## beta-HgS
r²SCAN+D4 results
volume: 25.9 Å^3/atom
experiment: volume = 25.05 Å³/atom (diffraction)

## Ni₄Fe₃Mn₃ (space group P4/mmm), +3.6% [110] uniaxial strain, lateral dimensions fixed
PET-OMat-S (machine-learned potential) results
elastic strain energy: 6.089 meV per atom
uniaxial stress (tension positive): 4.335 GPa

## Hg₃Pd₇Ba₂O₁₄ (space group C2/m), +2.4% [001] uniaxial strain, lateral dimensions fixed
PBE results
average DOS within approximately ±0.4 eV of the Fermi level: 0.197 states/eV per atom
elastic strain energy: 5.492 meV per atom
uniaxial stress (tension positive): 4.869 GPa

## Sn₂HgPb₂Te₅ (space group P4mm)
PBEsol results
volume: 30.4 Å^3/atom

## AuBS2 (space group I-42d)
PBE+D3(BJ) results
remark: doubtful: it includes the strain energy of another functional's geometry
ΔHf: -0.16 eV atom⁻¹

## cubic AlF₃, biaxial ε∥ = +1%, (001) plane
r²SCAN+D3(BJ) results
volume: 12.0 Å^3/atom
experiment: unstrained AlF3 (R-3c): volume = 10.90 Å³/atom (diffraction)

## Pt₂EuGe (space group Pnma)
PBE+U results
magnetic moment per atom: 1.75 μB per atom

## Bi4Si3O12 (space group I-43d), -0.8% uniaxial strain along [001]
PET-MAD-S 1.6 (machine-learned potential) results
volume: 14.3 Å^3/atom
experiment: unstrained Bi4Si3O12 (I-43d): volume = 14.32 Å³/atom (diffraction)

## KAgBrI (space group R3m), at 1.5 GPa
LDA results
volume: 28.0 Å^3/atom

## TiHfN (space group Cmmm), biaxial ε∥ = -1.5%, (001) plane
LAK results
average DOS within approximately ±0.2 eV of the Fermi level: 0.408 states/eV per atom

## ZnBa₂Ge₂O₇ (space group P4̄2₁m)
r²SCAN results
volume: 16.3 Å^3/atom

## MoWS₄ (space group P6̄m2), biaxial ε∥ = +1%, (0001) plane
PET-OMat-S+D3(BJ) (machine-learned potential) results
remark: without LO-TO splitting
highest optical phonon frequency at Γ: 457 cm^-1

## In5Al2PAs6 (space group Imm2), -1.5% biaxial strain in the (001) plane, other dimensions held
PBEsol results
computed smallest valence-to-conduction band gap at the same k-point: 0.372 eV

## Fe2Pt3Ni3 (space group Pmmm)
PBEsol results
volume: 12.6 Å^3/atom

## In₂SbAs (space group P4̄m2)
r²SCAN results
Voigt–Reuss–Hill shear modulus: 24.21 GPa
Hill-averaged Young's modulus: 62.41 GPa
elastic stiffness coefficient c11: 86.20 GPa
elastic stiffness coefficient c12: 24.08 GPa
elastic stiffness coefficient c13: 38.41 GPa
elastic stiffness coefficient c33: 69.80 GPa

## TiZrSr₂O₆ (space group I4/m)
PBE results
volume: 13.2 Å^3/atom

## ReMoTe₄ (space group P6̄m2)
PBE+D3(BJ) results
lattice parameter a: 3.537 Å
unit cell dimension c: 13.41 Å
density ρ: 9.056 g/cm3
mean nearest-neighbour (NN) spacing: 2.706 Å

## Ga₂InAs₃ (space group P3m1)
PET-MAD-S 1.6+D3(BJ) (machine-learned potential) results
remark: without LO-TO splitting
highest optical phonon frequency at Γ: 258 cm^-1

## InSnCuAu (space group P3m1)
PBE results
ΔHf: -0.13 eV atom⁻¹

## SnCuO₂, 2D form
PBEsol results
lowest q = 0 optical phonon frequency ν_opt (minus sign if imaginary): 152.9 cm^-1

## TaReS4 (space group P-6m2)
PBE+D3(BJ) results
volume: 17.9 Å^3/atom

## Ge5C7 (space group P3m1)
PET-OMAD-S (machine-learned potential) results
remark: without LO-TO splitting
highest optical phonon frequency at Γ: 1140 cm^-1

## Zr₃HfN₄ (space group R3̄m), -1.5% strain applied along the [0001] axis
PET-OMat-S (machine-learned potential) results
volume: 11.9 Å^3/atom

## LaGeGa (space group I4̄m2)
LDA results
volume: 21.9 Å^3/atom